* ZrNb2AlC2 (P63/mmc): PET-OMAD-S (machine-learned potential) lowest optical phonon frequency at Γ (imaginary shown as negative) 63.05 cm^-1
* LaYSbSe (P2/m): MS-PBEl V/N 29.4 Å³ per atom
* Y4N2Br5Cl (Cm): r2SCAN mean Cl–neighbor distance (3 nearest neighbors) 2.771 Å, mean Br–neighbor distance (3 nearest neighbors) 2.948 Å
* BaPd2Sn2 (C2/m), +1.6% uniaxial strain along [100]: r2SCAN lowest optical phonon frequency at Γ (imaginary shown as negative) 52.08 cm^-1
* NaS (P-6m2): PBEsol V/N 22.2 Å³ per atom; vs measured: NaS (R-3m): volume = 26.23 Å³/atom (diffraction)
* Ti3InN (Pm-3m), +2% biaxial strain in the (001) plane, other dimensions held: HSE06 total energy per atom referenced to zero strain 6.398 meV per atom, mean in-plane stress σ_∥ (positive = tensile) 5.096 GPa
* molybdic anhydride-II (P21/m), +1.5% strain along [001], no Poisson relaxation: HSE06 calculated band-gap energy 3.29 eV; vs measured: unstrained MoO3 (Pnma): optical gap = 3.05 eV (direct edge, optical spectra)
* MoNi3 (P63/mmc): MACE-MPA-0 (machine-learned potential) lowest optical phonon frequency at Γ (imaginary shown as negative) 95.43 cm^-1
* CrB-type tantalum monoboride, +1.5% strain along [001], no Poisson relaxation: PBEsol lowest optical phonon frequency at Γ (imaginary shown as negative) 167.6 cm^-1
* YInCu2Te4 (P2/m): PET-OMat-S (machine-learned potential) (remark: without LO-TO splitting) top zone-centre optical mode 165 cm^-1
* InSiP (R3m): r2SCAN (remark: without LO-TO splitting) top zone-centre optical mode 468 cm^-1
* chalcopyrite magnesium germanium diphosphide, uniaxial strain ∥ [001]: +2.4%: r2SCAN+D3(BJ) lowest optical phonon frequency at Γ (imaginary shown as negative) 111.9 cm^-1, average high-frequency dielectric constant 8.385, n_avg (long-wavelength limit, mean over directions) 2.896
* NaLiCdTiO4 (I-4): SevenNet-l3i5+D3(BJ) (machine-learned potential) elastic stiffness coefficient c44 37.97 GPa, largest normal-mode wavenumber at the simulation cell's Brillouin-zone center 717.9 cm^-1, Poisson's ratio (Voigt–Reuss–Hill average) 0.353, speed of sound (longitudinal, polycrystalline) 5.010 km/s, S-wave velocity of the polycrystalline material 2.390 km/s, θ_D from the mean sound velocity 336.5 K
* Ga4C2SSe (I-4): PBEsol direction-averaged hole mass m_h (harmonic mean) 0.286 m_e, G_VRH 63.04 GPa, polycrystalline Young's modulus (Hill) 158.3 GPa, elastic stiffness coefficient c11 168.2 GPa, elastic stiffness coefficient c12 73.63 GPa
* TaAgPtZn (I-4m2), on the lattice of TaRhPtZn: HSE06 average DOS within approximately ±0.2 eV of the Fermi level 0.169 states/eV per atom, Fermi-surface average of v_F 3.811 10⁵ m/s
* MgYCu2 (P4/mmm): r2SCAN E_form -0.11 eV atom⁻¹
* NaTi2BiO6 (R3): HISS calculated direct band gap 4.676 eV; vs measured: NaTi2BiO6 (alloy, R3c): band gap = 3.26 eV (diffuse reflectance)
* LaCuNiGe2 (I-4m2): PET-OMat-S (machine-learned potential) bulk modulus 98 GPa
* Ni4InGe3 (Im-3m): PBEsol bulk modulus 146 GPa
* Hf2Zr2As (P-3m1): BLYP V/N 23.1 Å³ per atom
* gallium monosulfide (R3m), biaxial ε_∥ = -1.5%, (0001) plane: MVS calculated direct band gap 3.421 eV; vs measured: unstrained GaS (phase not stated): smallest direct gap = 3.05 eV (single crystal, 77 K)
* AgCd2AlSe4 (I-4), at a pressure of 2 GPa: PET-OMat-S+D3(BJ) (machine-learned potential) V/N 25.5 Å³ per atom
* Na2LiCe3S6 (C2/m): PET-OMat-S (machine-learned potential) bulk modulus 36 GPa
* Rb2NaLiZn2O4 (Cm): r2SCAN+rVV10 V/N 14.7 Å³ per atom